Simulation summary

DFT (PBEsol) gives lead iron tantalate [Pmm2, no. 25] (remark: not the ground state) a density of states N(E) averaged over approximately EF ± 0.2 eV of 0.241 states/eV per atom, a near-EF spin polarization of -56.43 % and a largest single-site spin moment (m_max) of 3.563 μB. In experiments on Pb2FeTaO6 (alloy, R3m), the ordered moment is 3.08 μB (for Fe, 10 K, neutron powder diffraction). PBE+D3(BJ) gives 1T-tantalum diselenide (-1.5% biaxial strain in the (0001) plane) a lowest zone-center optical phonon frequency (negative if imaginary) of 157.4 cm-1. DFT (PBE) predicts that Tl2CrMnCl6 [P4/mmm] (-3% uniaxial strain along [100], other dimensions held) has an avg. NN distance rNN of 2.658 Å, a distance from thallium to the closest atom in its first coordination shell of 3.437 Å and a longest Tl–neighbour distance in the first coordination sphere of 3.593 Å. DFT (r2SCAN) predicts that VNiP [F-43m, no. 216] has a density of states N(E) averaged over approximately EF ± 0.2 eV of 0.649 states/eV per atom, a mean Fermi speed of 1.585 10⁵ m/s, a near-EF spin polarization of 88.81 % and a largest single-site spin moment (m_max) of 1.835 μB. optB88-vdW predicts that MoGeSi [Cmmm] (-1.2% uniaxial strain along [001]) has a density of states N(E) averaged over approximately EF ± 0.2 eV of 0.157 states/eV per atom. DFT (r2SCAN) gives wurtzite silicon carbide (-0.5% biaxial strain in the (0001) plane) a calculated band gap Eg of 2.65 eV. Experimentally, unstrained SiC (2H, P63mc) has a band gap of 3.3 eV. PBE+U gives Cr2ZrO5 [Cmcm, no. 63] a largest single-site spin moment (m_max) of 2.950 μB. PET-OMat-S (machine-learned potential) gives ordered Sc0.5In0.5N [R-3m, no. 166] (+2% biaxial strain in the (11-20) plane) (remark: without LO-TO splitting) a highest phonon wavenumber at q = 0 (without LO–TO splitting) of 535 cm-1. DFT (r2SCAN) gives potassium selenide [Fm-3m, no. 225] (on the lattice of Rb2Se) an avg. NN distance rNN of 3.487 Å and a mean distance between the potassium site and the 4 closest atoms of 3.487 Å. DFT (PBE) predicts that a two-dimensional crystal of CaPb3I8 (+1.5% biaxial strain in its plane) (remark: without LO-TO splitting) has a highest phonon wavenumber at q = 0 (without LO–TO splitting) of 158 cm-1. DFT (LDA) gives Sr2TiRuO6 [I4/m, no. 87] a total magnetic moment per atom of 0.18 μB/atom. DFT (PBEsol) gives Ni2AuSn [Cmcm] (+2.4% biaxial strain in the (001) plane) an a-axis lattice constant of 6.212 Å, a unit-cell edge length b of 8.991 Å, a c-axis length of 4.178 Å, a ρ of 12.33 g/cm^3, an avg. NN distance rNN of 2.585 Å and a distance from nickel to the closest atom in its first coordination shell of 2.565 Å. AM05 predicts that SiGa [I-4m2, no. 119] (on the lattice of SiSn) has a density of states N(E) averaged over approximately EF ± 0.2 eV of 0.555 states/eV per atom and a mean Fermi speed of 9.667 10⁵ m/s. DFT (PBEsol) predicts that Cs2SnCdI6 [P4/m, no. 83] has a reciprocal of the direction-averaged inverse hole effective mass of 0.305 m_0. DFT (PBE) gives LuYAl2O6 [Imm2, no. 44] (on the lattice of LaYAl2O6) (remark: without LO-TO splitting) a highest phonon wavenumber at q = 0 (without LO–TO splitting) of 677 cm-1. DFT (PBE) gives scandium niobate [P-4m2, no. 115] an E_form of -2.95 eV/atom. MACE-MPA-0 (machine-learned potential) predicts that KLiTa2O6 [Pmm2, no. 25] has a B0 of 139 GPa. PET-OMat-S (machine-learned potential) predicts that ordered AlP0.375As0.625 [Amm2, no. 38] has a mean atomic volume of 22.5 Å3/atom. DFT (PBE) gives HfZrTi2Si8 [Cm, no. 8] (-0.5% biaxial strain in the (001) plane) a density of states N(E) averaged over approximately EF ± 0.4 eV of 0.276 states/eV per atom, an E_strain of 0.819 meV atom⁻¹ and a direction-averaged in-plane stress σip (positive for tension) of -1.594 GPa. DFT (LDA) predicts that cubic magnesium stannide has a polycrystalline longitudinal elastic wave velocity vl of 4.893 km s⁻¹, a transverse acoustic velocity vT in polycrystalline form of 2.809 km s⁻¹ and a Debye temperature from elastic wave velocities of 317.9 K. As measured, it has a Debye temperature of 340 K (from elastic constants, from measured elastic constants). EAM (force field) predicts that B2 MgAg [Pm-3m, no. 221] (+1.5% biaxial strain in the (111) plane) has an E_strain of 4.253 meV atom⁻¹ and a direction-averaged in-plane stress σip (positive for tension) of 2.245 GPa. DFT (PBE) gives ordered Hf0.5Zr0.5Se2 [I-4m2, no. 119] (+3% uniaxial strain along [001], other dimensions held) a calculated direct band gap of 0.601 eV. HSE06@PBE gives YGaAlN3 [Cm, no. 8] (+0.75% uniaxial strain along [001]) a calculated band gap Eg of 3.78 eV. GLLB-SC gives Pb6SeTe5 [C2/m, no. 12] a calculated direct band gap of 1.467 eV. PET-MAD-S 1.6 (machine-learned potential) predicts that ordered Sn0.75Ge0.25Te [R3m, no. 160] (-1.2% uniaxial strain along [11-20]) has a mean atomic volume of 32.0 Å3/atom. PBE+D3 gives MgZnAl4O8 [F-43m] (remark: doubtful: it includes the strain energy of another functional's geometry) an E_form of -2.86 eV/atom. PW91 predicts that simple cubic silicon (+1% biaxial strain in the (111) plane) has a density of states N(E) averaged over approximately EF ± 0.2 eV of 0.438 states/eV per atom and a mean Fermi speed of 12.85 10⁵ m/s. DFT (PBEsol) gives FePtPd2Ni4 [Pmm2] a total magnetic moment per atom of 0.79 μB/atom. DFT (PBE) predicts that Ti2N2O [Cmc2_1, no. 36] (remark: without LO-TO splitting) has a highest phonon wavenumber at q = 0 (without LO–TO splitting) of 847 cm-1. rigid-ion Morse (force field) predicts that BST50 [Cm, no. 8] (+3% biaxial strain in the (001) plane) (remark: doubtful) has a mean atomic volume of 12.8 Å3/atom. r2SCAN+D4 gives bismuth oxybromide [Pnma, no. 62] (+1.5% biaxial strain in the (001) plane) a calculated band gap Eg of 3.15 eV. Experimentally, unstrained BiOBr (P4/nmm) has a band gap of 2.92 eV (experimental value quoted from Springer Materials). DFT (PBEsol) gives InGaAsP [R3m, no. 160] a mean atomic volume of 24.0 Å3/atom.